Computed values

PBE0 gives MgTiO3 in P4mm a theoretical band gap of 5.44 eV. As measured, MgTiO3 (geikielite, R-3) has a band gap of 3.7 eV.
HLE16 gives SrCaZnS₃ in Cmcm (lattice fixed to that of BaCaZnS₃) a theoretical band gap of 3.48 eV.
HSE gives FrCsAu6Se4 in C2/m (+0.8% biaxial strain in the (010) plane) a theoretical band gap of 2.96 eV.
DFT-LDA gives Ga₄B₃As₇ in R3m ((0001) plane strained biaxially by -2%) a theoretical band gap of 0.32 eV.
HSE predicts that CsCl-type TiAu has a theoretical band gap of 0.00 eV.
sX-LDA predicts that LaLuCu2O6 in R32 (at 4 GPa) has a theoretical band gap of 0.00 eV.
vdW-DF-cx predicts that Cu2ZnGeTe4 in I-42m (-0.5% biaxial strain in the (110) plane) has a theoretical band gap of 0.00 eV.
HSE gives AgAuCdSiSe4 in I-4 a theoretical band gap of 0.98 eV.
HSE gives CrRuIrGa in R3m (+1% uniaxial strain along [1-100]) (remark: doubtful) a theoretical band gap of 0.22 eV.
RS-DDH gives NdHI₂ in R3m (remark: not the ground state) a theoretical band gap of 2.64 eV.
TPSSh gives Y₂S₂Te in Immm a theoretical band gap of 2.55 eV.
GGA-PBEsol predicts that Zn2OCl2 in Fddd (+1% uniaxial strain along [001]) has a theoretical band gap of 2.26 eV.
HSE predicts that La₂Co₂SiGeP₂ in P2₁/m (alternating spin-up and spin-down (010) planes) has a theoretical band gap of 0.00 eV.
M06-HF gives wolframite-type scandium tantalate in P2/c (uniaxial strain ε = -2.4% along [010]) a theoretical band gap of 12.85 eV.
HSE predicts that Pd₄AuCuSn₂ in Pmmm ((001) plane strained biaxially by -3%) has a theoretical band gap of 0.00 eV.
DFT-LDA gives Ti₂CGe MAX phase a theoretical band gap of 0.00 eV. Experimentally, it has a band gap of 0 eV (a metal, no gap).
HSE predicts that Nb in Im-3m (+5.4% shear strain between [110] and [001]) has a theoretical band gap of 0.00 eV. Experiment gives unstrained Nb (Im-3m) a band gap of 0 eV (a metal, no gap).
rev-vdW-DF2 gives a sheet of GeBiSbTe₄ a theoretical band gap of 0.84 eV.
DFT-LDA gives wurtzite-stannite copper zinc silicon selenide a theoretical band gap of 0.58 eV. Measurements on it find a band gap of 2.15 eV (wurtz-stannite, indirect, E perpendicular to c, extrapolated to 0 K).
MS-B86bl predicts that Ti5Ir in Cmmm has a theoretical band gap of 0.00 eV.
HSE predicts that BaPd₂S₄ in P2₁/m ((001) in-plane biaxial strain of +1.6%, no out-of-plane cell relaxation) has a theoretical band gap of 1.74 eV.
HSE predicts that MoP in P-6m2 has a theoretical band gap of 0.00 eV. Experimentally, it has a band gap of 0 eV (a metal, no gap).
GGA-PBEsol predicts that tantalum pentoxide in Cmmm (+3.6% shear deformation between [001] and [100]) has a theoretical band gap of 2.15 eV. Experiment gives unstrained Ta2O5 (phase not stated) a band gap of 4.0 eV (approximate).
HSE06@PBE gives ordered Sn₀.₆₂₅Ge₀.₃₇₅O in P4mm ((001) plane strained biaxially by -2.4%) a theoretical band gap of 0.73 eV.